orthorhombic gold cadmium germanide (AuCdGe8) (space group Cmmm) | PBEsol | ρ 7.211 g/cm^3 | average distance from each atom to its closest neighbor 2.530 Å | lattice constant a 5.307 Å | b lattice parameter 12.54 Å | Ge-site bond length averaged over the 4 nearest neighbours 2.602 Å
orthorhombic rubidium manganese telluride (Rb2MnTe2) (space group Ibam) | PBE | ρ 3.895 g/cm^3 | average distance from each atom to its closest neighbor 3.159 Å | lattice constant a 7.734 Å | b lattice parameter 14.83 Å | c 7.154 Å | Te-site bond length averaged over the 2 nearest neighbours 2.770 Å; vs expt.: a = 7.667, b = 14.571, c = 6.996 Å (diffraction, on the paper's own axes)